Q: What does r²SCAN give for BaO6SrTi2 (space group I4mm)?
A: The calculated minimum direct band gap is 2.26 eV.
As measured, BaO6SrTi2 (alloy, Pm-3m) has a smallest direct gap of 3.96 eV (film, optical transmittance).

Task: estimate the r2SCAN+rVV10 result for Cd3SSe2 (space group Cc).
Answer: calculated minimum direct band gap 1.16 eV